* AlB2-type manganese diboride: r²SCAN+rVV10 speed of sound for longitudinal waves 8.87 km/s, transverse sound velocity 5.59 km/s, Debye temperature 910 K [observed: Debye temperature 632 K (calorimetric, low-temperature specific heat)]
* rock-salt SnTe (Fm-3m): MACE-MPA-0 (a learned potential that was trained on PBE), at its own relaxed structure and not DFT's E_form -0.3 eV per atom [observed: formation enthalpy -0.317 eV/atom (NaCl structure (B1), 298 K)]
* langasite-type calcium tantalum gallium silicate: r²SCAN0 E_form -3.0 eV per atom
* Ruddlesden–Popper Sr3Ti2O7 (I4/mmm): RPBE average volume per atom 14 A^3/atom [observed: volume 12.92 Å³/atom (diffraction)]
* Gd5Si3 (P63/mcm, No. 193): r²SCANh Gd spin magnetic moment ms 7.34 μ_B
* Zn2MoO4(SeO3) (P21): revTPSS calculated energy band gap 3.7 eV
* Cs2Sb (Pnma): SCAN cell length a 16.334 Å, b 6.428 Å, cell length c 11.220 Å [observed: a = 15.985, b = 6.319, c = 10.995 Å (diffraction, on the paper's own axes)]
* chalcopyrite copper thiogallate (I-42d, No. 122): r²SCAN+D3 electronic dielectric constant 7.39 [observed: electronic permittivity 6.15 (chalcopyrite)]
* Ni3Sn4 (C2/m, No. 12): r2SCAN meta-GGA effective isotropic shear modulus μ 55.2 GPa, isotropic Young's modulus 142 GPa, C12 71.2 GPa, C13 70.8 GPa, C33 185 GPa, C44 68.0 GPa [observed: shear modulus 50 GPa (293 K, from Young's modulus and Poisson's ratio measured in compression), Young's modulus 148 GPa (nanoindentation)]
* Cs3Cu2I5 (Pnma, No. 62): r2SCAN meta-GGA cell length a 10.297 Å, b 11.751 Å, cell length c 14.427 Å [observed: a = 10.174, b = 11.653, c = 14.362 Å (diffraction, on the paper's own axes)]
* Ba2Cu3O4Cl2 (I4/mmm, No. 139): DFT (PBE) average volume per atom 20 A^3/atom [observed: volume 19.10 Å³/atom (diffraction)]
* La2ZrS5 (Pnma, No. 62): DFT (PBEsol) calculated smallest direct gap 0.98 eV